DFT results

TPSS run on Ga2TeSe (P4/mmm) (remark: doubtful) finished: average DOS within approximately ±0.2 eV of the Fermi level = 0.443 states/eV per atom, ⟨vF⟩ = 7.856 10⁵ m/s
DFT (PBEsol) run on CsNC (#38) (remark: without LO-TO splitting) finished: maximum zone-center phonon frequency (no LO-TO splitting) = 2084 1/cm
PET-MAD-S 1.6 (machine-learned potential) run on ScInN2 (#166), +1.5% uniaxial deformation along [0001], cell otherwise fixed finished: E_strain = 3.069 meV atom⁻¹, uniaxial stress (tension positive) = 5.481 GPa
revTPSS run on Sn3PO4F3 (R3), +1% biaxial strain in the (0001) plane finished: theoretical Eg (direct) = 4.130 eV [expt.: Sn3PO4F3 (R3): optical gap 4.31 eV (at room temperature, by diffuse reflectance, on a powder)]
DFT (PBE) run on niobium phosphide (#225) (remark: doubtful: it includes the strain energy of another functional's geometry) finished: ΔEf = -0.6 eV atom⁻¹
r2SCAN+rVV10 run on tantalum arsenide (#194) (remark: doubtful) finished: ⟨vF⟩ = 4.043 10⁵ m/s
DFT (PBEsol) run on TaMo (#65) finished: mean atomic volume = 16 Å³/atom
DFT (PBE) run on Ga3PSb2 (#119) (remark: without LO-TO splitting) finished: maximum zone-center phonon frequency (no LO-TO splitting) = 304 1/cm
DFT (PBE) run on NbWO4 (#65), +1.5% [001] uniaxial strain finished: average DOS within approximately ±0.2 eV of the Fermi level = 0.512 states/eV per atom, E_strain = 2.298 meV atom⁻¹, uniaxial stress (tension positive) = 4.434 GPa
PET-OMat-S (machine-learned potential) run on La2MnAlO6 (#123) finished: compression modulus = 164 GPa
optB88-vdW run on Nb3ReS4Se4 (#156), at 4 GPa finished: magnetic moment per atom = 0.0 Bohr magnetons per atom
DFT (PBEsol) run on molybdenum finished: average DOS within approximately ±0.2 eV of the Fermi level = 0.624 states/eV per atom, VRH shear modulus G = 125.0 GPa, E_VRH = 326.4 GPa, second-order elastic constant C11 = 491.7 GPa, second-order elastic constant C12 = 172.6 GPa, second-order elastic constant C44 = 106.2 GPa [expt.: shear modulus 125.6 GPa (bcc, polycrystal, 293 K), Young's modulus 330 GPa (bcc, 293 K), C11 464 GPa (bcc), C12 176 GPa (bcc, single crystal, 298 K), C44 110 GPa (bcc, single crystal, 298 K)]
PET-MAD-S 1.6 (machine-learned potential) run on Cs2AuSbBr6 (P4/mmm) finished: VRH shear modulus G = 9.12 GPa, E_VRH = 24.03 GPa, second-order elastic constant C11 = 54.49 GPa, second-order elastic constant C12 = 18.77 GPa, second-order elastic constant C13 = 12.79 GPa, second-order elastic constant C33 = 22.12 GPa
DFT (PBEsol) run on Ir15Al4 (#123) finished: theoretical density = 18.14 g cm⁻³, average distance from each atom to its closest neighbor = 2.661 Å, unit cell dimension a = 3.816 Å, unit-cell parameter c = 18.81 Å, mean first-shell distance at the Ir site = 2.690 Å
hybrid DFT (HSE06) run on Ba2SnTiO6 (P4/mmm), started as P4/mmm finished: theoretical energy band gap = 3.7 eV
DFT (PBE) run on Nb3MoSi8 (P2/m) finished: average DOS within approximately ±0.4 eV of the Fermi level = 0.299 states/eV per atom
DFT (PBEsol) run on PtCo3SiS2 (#166), at 10 GPa finished: theoretical energy band gap = 0.0 eV
HSE06@PBE run on dipotassium diselenide (#189) finished: theoretical energy band gap = 1.6 eV
DFT (PBE) run on HfZrS2Se2, sheet, +1% biaxial strain in its plane finished: ionization potential = 6.1 eV
GW (G0W0@PBE) run on silica (#152), at 9 GPa finished: theoretical Eg (direct) = 9.389 eV [expt.: SiO2 (P42/mnm) at ambient pressure: optical gap 8.75 eV (single crystal, 290 K, optical absorption threshold)]
DFT (PBEsol) run on AuCuIn2O4 (#12), -1.6% [100] uniaxial strain finished: longest In bond length in the first coordination shell = 2.190 Å, average transverse strain = 0.717 %
DFT (PBEsol) run on TaTiN2 (P-6) finished: theoretical density = 9.912 g cm⁻³, average distance from each atom to its closest neighbor = 2.042 Å, unit cell dimension a = 5.109 Å, unit-cell parameter c = 5.711 Å, mean first-shell distance at the Ti site = 2.095 Å
DFT (PBEsol) run on chalcopyrite NaPN2 (#122), under biaxial strain of -0.8% in the (001) plane (remark: doubtful) finished: hole effective mass (harmonic mean over directions) = 1.545 m_0
DFT (PBEsol) run on GeSiO4 (I-4), -3% uniaxial strain along [100] finished: me* = 0.55 m_0